First-principles data

According to HSE06, the manganese chromium vanadium sulfide MnCr4VS8 in P2/m has a crystallographic density D_x of 3.87 g/cc.

At the r2SCAN+U+rVV10 level, MoCl4 in P2/c (remark: the magnetic order is undecided) shows a magnetic moment per atom of 0.4 Bohr magnetons per atom.

According to GGA-PBE, MgCs2GeS4 in C2 has a crystallographic density D_x of 3.00 g/cc, a decomposition energy ΔE_d (compound minus competing phases) of 2 meV/atom and an atomization energy per atom of 3.46 eV per atom.

According to GGA-PBE, the titanium cobalt beryllium silicide Ti3Co3BeSi2 in P-62m has a crystallographic density D_x of 5.71 g/cc, an atomization energy per atom of 5.50 eV per atom and a density of states at the Fermi energy of 0.68 per eV per atom.

According to mBJ, CsBaTa2S6 in C2 has a calculated TB-mBJ direct–fundamental bandgap difference ΔE_g of 0.53 eV.

At the HSE06 level, rocksalt NaF shows a calculated E_gap of 8.6 eV. When it is measured, the band gap is 11.0 eV.

According to r2SCAN+rVV10, the rubidium phosphide Rb2P3 in Fmmm has a V/N of 31 Å³/atom. When it is measured, the volume is 31.77 Å³/atom (diffraction).

According to r²SCAN, the thallium manganese chromium oxide TlMn3CrO8 in R-3m has a largest atomic magnetic moment of 2.57 Bohr magnetons, a magnetization of 0.00 T and an energetic preference for ferromagnetism over the lowest-lying alternative ordering of -3 meV per magnetic atom.

According to r2SCAN+rVV10, dittmarite-type KMgPO4·H2O has a calculated E_gap of 5.9 eV.

According to r²SCAN, the tantalum osmium silicide Ta2Os2Si in P-3m1 has a crystallographic density D_x of 15.05 g/cc, an atomization energy per atom of 7.68 eV per atom and a density of states at the Fermi energy of 0.24 per eV per atom.

At the r2SCAN+U level, the barium manganese technetium oxide Ba2MnTcO6 in R3m shows a magnetic moment per atom of 0.0 Bohr magnetons per atom.

According to GGA-PBE, intermetallic YPt2Sn in P63/mmc has a magnetic moment per atom of 0.0 Bohr magnetons per atom.

At the r²SCAN level, the platinum iridium fluoride PtIrF8 in P-1 shows a largest atomic magnetic moment of 0.44 Bohr magnetons, a magnetization of 0.00 T and an energetic preference for ferromagnetism over the lowest-lying alternative ordering of -1 meV per magnetic atom.

At the r²SCAN level, CaSiN2 in I-42d (gap: HSE06, wavelength: 589, thickness: 500) shows a calculated E_P at the smallest direct gap of 0.03 eV.

According to HSE06+D3, TlLuSe2 in R-3m has a magnetic moment per atom of 0.0 Bohr magnetons per atom.

According to r2SCAN+U, the strontium manganese indium oxide Sr2MnInO5 in Ima2 has a crystallographic density D_x of 5.25 g/cc and a decomposition energy ΔE_d (compound minus competing phases) of 104 meV/atom.

According to GGA-PBE, the zirconium chloride ZrCl4 in P2/c has a heat of formation of -1.9 eV per atom. As measured, ZrCl4 (monoclinic, P2/c) has a formation enthalpy of -980 kJ/mol.

According to r²SCAN, intermetallic V2RuOs in Fm-3m has a V/N of 14 Å³/atom.

At the HSEsol level, Tl3NbS4 in I-43m shows a V/N of 27 Å³/atom.

At the r2SCAN+rVV10 level, RbAuF4 in I4/mcm shows a shear elastic modulus of 8 GPa and a Young's modulus (Y) of 22 GPa.

According to GGA-PBE, intermetallic Cr2Os in Fd-3m has a shear elastic modulus of 144 GPa and a Young's modulus (Y) of 372 GPa.

According to HSE06, TlHgAuTe2 in Pnma has a calculated min. direct gap of 0.95 eV.

According to r²SCAN, Heusler InAu2Ce has a bulk modulus B of 85 GPa.

At the HSEsol level, LaYCu2Te4 in C2/m shows a calculated min. direct gap of 0.54 eV and a crystallographic density D_x of 6.50 g/cc.

At the HSE06+D3 level, AlOF in P-3 shows a calculated min. direct gap of 8.63 eV, a crystallographic density D_x of 3.56 g/cc and a decomposition energy ΔE_d (compound minus competing phases) of 78 meV/atom.

According to HSE06, the silver beryllium indium telluride AgBe2InTe4 in I-4 has a calculated E_gap of 1.6 eV.

At the r²SCAN level, the rubidium palladium hydride Rb3PdH5 in P4/mbm shows a magnetic moment per atom of 0.0 Bohr magnetons per atom.

At the r²SCAN level, ordered NiSe1.5S0.5 in P2/m shows a calculated min. direct gap of 0.44 eV.

According to r2SCAN+U, Na3Ni2RuO6 in C2/m has a heat of formation of -1.5 eV per atom.

According to r²SCAN, bilayer Ruddlesden–Popper Ni2La3O7 in Cmcm has a V/N of 13 Å³/atom. In the lab, it shows a volume of 12.56 Å³/atom (diffraction).

At the r²SCAN level, MgIr in Pm-3m shows a crystallographic density D_x of 12.19 g/cc, an atomization energy per atom of 4.71 eV per atom and a density of states at the Fermi energy of 0.75 per eV per atom.

According to r²SCAN, TaNiB in Cmcm has a magnetic moment per atom of 0.0 Bohr magnetons per atom.